Task: estimate the r²SCAN+rVV10 result for Rb3Re4Se10Tl (R3) (temperature: 300).
Answer: lattice thermal conductivity in its best direction at 300 K by the Boltzmann equation in r2SCAN 0.32 W/(m K), mean lattice thermal conductivity with one isotope of each element at 300 K by the Boltzmann equation in r2SCAN 0.32 W/(m K), share of the heat-carrying phonons' scattering that is by four-phonon collisions at 300 K by the Boltzmann equation in r2SCAN 13.0 %, free path beyond which half of the heat is carried at 300 K by the Boltzmann equation in r2SCAN 40.8 nm, lattice thermal conductivity along a at 300 K by the Boltzmann equation in r2SCAN 0.32 W/(m K) and lattice thermal conductivity along b at 300 K by the Boltzmann equation in r2SCAN 0.32 W/(m K)

Q: What does r²SCAN+rVV10 give for SbScTe (P4/nmm)?
A: The field gradient Vzz at Sb is -34.88 10²¹ V/m², the asymmetry η of the gradient at Sb is 0.00 and the frequency of ¹²¹Sb's highest NQR line is 137.4 MHz.

Q: What does HSE06+D3 give for β-As2Te3?
A: The formation energy is 0.00 eV/atom.
When As2Te3 (monoclinic, C2/m) is measured, the formation enthalpy is -37.7 kJ/mol (298.15 K).

Q: What does r2SCAN meta-GGA give for Ni3In2Sn (P6/mmm)?
A: The resistivity at 300 K of a square wire 8 nm wide in r2SCAN is 12.1 μΩ cm.

Q: What does r2SCAN meta-GGA give for H12IrMgNaY2 (0001) (R3m) (remark: may be polar)?
A: The surface energy is 0.59 J/m2.

Q: What does the Boltzmann equation for a metal (on r²SCAN's electron-phonon coupling, with PBEsol's spin-orbit correction) give for B2BiSZr4 (P-6m2) (spin-orbit: if heavy)?
A: The phonon-limited resistivity at 300 K is 34.77 μΩ cm, the phonon-limited resistivity at 300 K along the best direction in r2SCAN, with any correction for spin-orbit coupling is 25.72 μΩ cm, the ratio of the highest to the lowest resistivity by direction in r2SCAN, with any correction for spin-orbit coupling is 4.57, the mean free path of electrons at 300 K in r2SCAN, with any correction for spin-orbit coupling is 6.8 nm, the Drude lifetime of the electrons at 300 K in r2SCAN, with any correction for spin-orbit coupling is 14.6 fs and the resistivity at 300 K of a square wire 8 nm wide in r2SCAN, with any correction for spin-orbit coupling is 40.7 μΩ cm.

Q: What does Boltzmann equation in PET-MAD, on a structure that the potential relaxed and DFT didn't give for As4Ga2SeSnZn2 (I-4m2) (temperature: 300)?
A: The share of the lattice thermal conductivity that is tunnelling between modes at 300 K by the Boltzmann equation in a learned potential is 1.26 %, the share of the heat-carrying phonons' scattering that is by four-phonon collisions at 300 K by the Boltzmann equation in a learned potential is 10.9 %, the free path beyond which half of the heat is carried at 300 K by the Boltzmann equation in a learned potential is 117.5 nm, the lattice thermal conductivity along a at 300 K by the Boltzmann equation in a learned potential is 15.60 W/(m K), the lattice thermal conductivity along b at 300 K by the Boltzmann equation in a learned potential is 15.60 W/(m K) and the lattice thermal conductivity along c at 300 K by the Boltzmann equation in a learned potential is 9.50 W/(m K).

Q: What does r2SCAN meta-GGA give for Al4Be2Mn (Cmcm)?
A: The volume is 13.4 Å³/atom.

Task: estimate the r2SCAN meta-GGA result for O6Sr2TaTi (I4/m).
Answer: shear modulus 95 GPa and Young's modulus 241 GPa

Q: What does r2SCAN meta-GGA give for ErNbRu2 (Fm-3m)?
A: The bulk modulus is 189 GPa.

Task: estimate the r2SCAN meta-GGA result for Mg4HfW2O12 (R-3).
Answer: density 6.82 g/cm³, energy above competing phases 49 meV/atom and cohesive energy 6.18 eV/atom

Q: What does HSE06 hybrid DFT give for baddeleyite-type NNbO (P21/c)?
A: The calculated band gap is 2.75 eV.
In the lab, NNbO (P21/c) shows an optical gap of 2.1 eV (at an unstated temperature, on a film).